Simulation summary

LAK predicts that a (10-10) slab of AlN (10.8 Å slab) has an ionization energy of 5.87 eV. Measurements on AlN (P63mc) find an ionisation energy of 9.5 eV (air-exposed epitaxial film, unchanged after sputter and anneal, synchrotron ARUPS). SCAN predicts that a two-dimensional structure of ordered Sn0.5Ge0.5C has an ionization energy of 4.84 eV. DFT-PBEsol gives a (0001) slab of trigonal Te [P3121] (11.9 Å slab) an ionization energy of 5.23 eV. In experiments on Te (P3121), the ionisation energy is 4.9 eV (sum of gap and electron affinity). HSE06@PBE gives a (11-20) slab of AlGa2P3 [P3m1] (5.7 Å slab) an ionization energy of 5.95 eV. DFT-r2SCAN predicts that a (11-20) slab of ordered AlP0.5As0.5 [P3m1] (9.9 Å slab) has an ionization energy of 5.84 eV. DFT-r2SCAN gives a two-dimensional structure of WSeS (remark: doubtful) an ionization energy of 5.71 eV. RPBE predicts that the (010) surface of In2GaAsSb2 [Imm2] (6.7 Å film) has an ionization energy of 4.39 eV. DFT (LDA) gives a two-dimensional structure of InS [C2/m] (2 ML) an ionization energy of 5.93 eV. PBE+D3(BJ) predicts that a two-dimensional structure of SnO2 [P-3m1] (2 ML) has an ionization energy of 8.28 eV. When SnO2 (P42/mnm) is measured, the ionisation energy is 8.6 eV. DFT-PBE gives a (110) slab of ZnSe (8.1 Å slab) an ionization energy of 5.73 eV. Measurements on it find an ionisation energy of 6.82 eV ((110) face). PBEsol+D3(BJ) gives a two-dimensional structure of Bi2Te3 an ionization energy of 5.29 eV. HSE06@PBE gives a (010) slab of ordered In0.5Ga0.5P0.5As0.5 [Cm] (10.3 Å slab) an ionization energy of 5.48 eV. TPSS gives a (0001) slab of AlCoO3 [R-3] (8.6 Å slab) an ionization energy of 7.05 eV. DFT-PBE predicts that a (110) slab of AlSb (13.1 Å slab) has an ionization energy of 4.66 eV. When the (110) surface of AlSb (F-43m) is measured, the ionisation energy is 5.22 eV ((110) face). BLYP+D3 gives a two-dimensional structure of Zn2PBr [R3m] (1 monolayer) (remark: doubtful) an ionization energy of 3.77 eV. DFT (LDA) gives a two-dimensional structure of SnZrS4 [P2/m] (1 monolayer) an ionization energy of 6.70 eV. DFT-PBEsol predicts that a (11-20) slab of Ga3PAsSb [P3m1] (8.1 Å slab) has an ionization energy of 4.88 eV. PBE+D4 gives a thin (110)-oriented layer of GaN (about 11 Å thick, with indium in place of the outermost gallium) an ionization energy of 4.65 eV. PBE+D3(BJ) predicts that a two-dimensional structure of SnTiZr2N4Cl4 [Fmm2] (2 ML) has an ionization energy of 6.61 eV. DFT-PBEsol gives a (001) slab of ordered Sc0.6Al0.4N [Immm] (7.6 Å slab) an ionization energy of 3.17 eV. DFT-PBE predicts that a two-dimensional structure of MoSeTe (remark: doubtful) has an ionization energy of 5.50 eV. HSEsol gives the (11-20) surface of InAlAsSb [R3m] (8.7 Å film) an ionization energy of 5.37 eV. optB88-vdW gives a two-dimensional structure of ordered W0.5Mo0.5Se2 [Pmma] (2 ML) an ionization energy of 5.24 eV. DFT-r2SCAN predicts that a (100) slab of ordered Cd0.5Hg0.5S [Pmn21] (8.5 Å slab) has an ionization energy of 6.14 eV. DFT-PBE predicts that the (110) surface of rock-salt BaTe [Fm-3m] (19.7 Å film) has an ionization energy of 3.68 eV. Measurements on BaTe (cubic, Fm-3m) find an ionisation energy of 4.8 eV (298 K, photoelectric threshold). revPBE+D3(BJ) predicts that a (010) slab of ordered In0.25Ga0.75P0.5As0.5 [Cm] (8.0 Å slab) has an ionization energy of 4.99 eV. DFT-r2SCAN predicts that a (010) slab of ordered YGa0.5Al0.5N2 [Cm] (7.0 Å slab) has an ionization energy of 3.73 eV. HSEsol predicts that a neutral Se vacancy in a sheet of ZrSSe (36-atom cell) has an ionization energy of 5.07 eV. DFT-PBEsol gives a (110) slab of Si [C2/m] (hydrogen-terminated film, 13.9 Å thick) an ionization energy of 4.66 eV. DFT (LDA) gives a (11-20) slab of ordered Hg0.5Zn0.5Se [P3m1] (8.3 Å slab) an ionization energy of 5.87 eV. PBE+D3(BJ) gives the (001) surface of LuN [Fm-3m] (14.3 Å film) an ionization energy of 3.28 eV. DFT-PBEsol predicts that a (100) slab of Y2O2Te [I4/mmm] (7.8 Å slab) has an ionization energy of 2.93 eV.